{"formula": "hafnium zirconium titanium oxide Hf2ZrTiO8", "sg": "Cm", "case": "pressure: 8 GPa", "xc": "r2SCAN", "lattice constant a [Å]": 10.81, "lattice constant b [Å]": 3.915, "lattice constant c [Å]": 7.807, "density [g/cm³]": 6.712, "mean distance to the nearest neighbour [Å]": 1.983, "shortest distance from O to its first shell of neighbours [Å]": 1.917}
{"formula": "scandium tantalum oxide ScTaO4", "sg": "P21", "case": "under uniaxial strain of -0.5% in the [100] direction", "xc": "PBE", "volume [Å³/atom]": 11.1}
{"formula": "BiSbSe3", "case": "freestanding sheet, biaxial strain ε∥ = -1.2%", "xc": "PBE", "ionization energy [eV]": 5.66}
{"formula": "CoNiAl4 intermetallic", "sg": "P4/nmm", "xc": "PBE", "density of states within about 0.4 eV of the Fermi level [states/eV per atom]": 0.557}
{"formula": "CePd2Ga2", "sg": "P4/nmm", "case": "-0.75% biaxial strain in the (110) plane", "xc": "PBEsol", "strain normal to the (110) plane [%]": 1.345}
{"formula": "ordered Hf0.75Zr0.25O2", "sg": "I-42m", "case": "uniaxial ε_[001] = -3%, ε⊥ = 0", "xc": "PBEsol", "calculated band gap [eV]": 4.09}
{"formula": "zinc-blende ZnS", "sg": "F-43m", "xc": "Stillinger-Weber (force field)", "shear modulus (Hill average) [GPa]": 21.84, "Young's modulus (Hill average) [GPa]": 59.98, "elastic constant C11 [GPa]": 104.5, "elastic constant C12 [GPa]": 66.15, "elastic constant C44 [GPa]": 23.80, "Poisson's ratio (Hill average)": 0.373, "measured": "shear modulus 31.5 GPa (295 K, Voigt-Reuss-Hill average of measured elastic constants), Young's modulus 74 GPa (polycrystal, CVD, treated at high temperature and pressure), C11 106.7 GPa (zincblende), C12 65.3 GPa (single crystal, 300 K), C44 46.3 GPa (zinc blende), Poisson's ratio 0.32 (295 K, Voigt-Reuss-Hill average of measured elastic constants)"}
{"formula": "rutile O2Sn", "xc": "PBEsol", "energy of formation [eV/atom]": -1.54, "measured": "formation enthalpy -1.995 eV/atom (298 K)"}
{"formula": "lithium tantalum oxide LiTaO3", "sg": "Cmcm", "xc": "PBE", "remark": "doubtful: it includes the strain energy of another functional's geometry", "energy of formation [eV/atom]": -2.53, "measured": "LiTaO3 (rhombohedral, R3c): formation enthalpy -1416 kJ/mol (powder, 298 K, oxide melt solution calorimetry with thermochemical cycle)"}
{"formula": "scandium iron bismuth oxide ScFe2BiO6", "sg": "R3", "xc": "LAK", "density of states within about 0.2 eV of the Fermi level [states/eV per atom]": 0.429, "spin polarisation near the Fermi level [%]": -100, "largest spin moment on one atom [μB]": 4.010}
{"formula": "manganese iron copper antimonide Mn2FeCuSb2", "sg": "R3m", "xc": "PBE", "volume [Å³/atom]": 17.6}
{"formula": "C3Hf2Si", "sg": "Cm", "xc": "PET-OMat-S (machine-learned potential)", "energy of formation [eV/atom]": 0.21}
{"formula": "BN", "sg": "Fmm2", "xc": "rev-vdW-DF2", "mean electron mass [m_e]": 0.48}
{"formula": "F6MnOSr2", "sg": "Cc", "xc": "PBE+U", "net moment [μB/atom]": 0.30}
{"formula": "MnCoAl2 intermetallic", "sg": "P4/mmm", "xc": "PBE", "volume [Å³/atom]": 12.2}
{"formula": "Hf3ZrCN3", "sg": "Pm", "case": "+2.4% uniaxial strain along [100]", "xc": "PBEsol", "longest distance from C to its first shell of neighbours [Å]": 2.283, "mean transverse strain [%]": -0.412}
{"formula": "ordered In0.5Al0.5Sb", "sg": "P3m1", "xc": "HSE06@PBE", "calculated smallest direct gap [eV]": 0.951}
{"formula": "CaGeLi2O4", "sg": "I-42m", "xc": "PBEsol", "mean electron mass [m_e]": 0.47}
{"formula": "BiSbS3", "sg": "R3m", "xc": "PBEsol", "remark": "doubtful: it includes the strain energy of another functional's geometry", "energy of formation [eV/atom]": -0.32}
{"formula": "LaN3O6", "sg": "R3m", "case": "-3.6% equibiaxial strain in (0001), other strain components zero", "xc": "PBEsol", "remark": "doubtful", "mean electron mass [m_e]": 5.96}
{"formula": "LaY3Al8 intermetallic", "sg": "C2/m", "xc": "PET-OMat-S (machine-learned potential)", "energy of formation [eV/atom]": -0.53}
{"formula": "NbO6SrTlW", "sg": "F-43m", "xc": "SevenNet-l3i5 (machine-learned potential)", "lowest optical phonon at the zone centre (negative if imaginary) [cm⁻¹]": -73.08}
{"formula": "GeO4Zr", "sg": "C2/m", "xc": "rigid-ion Morse (force field)", "remark": "doubtful: it relaxed to a cell whose proportions differ from the given one's by over 8%", "bulk modulus [GPa]": 180, "measured": "GeO4Zr (I41/a): bulk modulus 238 GPa"}
{"formula": "ordered W0.375Mo0.625N", "sg": "P-6m2", "xc": "TPSS", "density of states within about 0.4 eV of the Fermi level [states/eV per atom]": 0.386}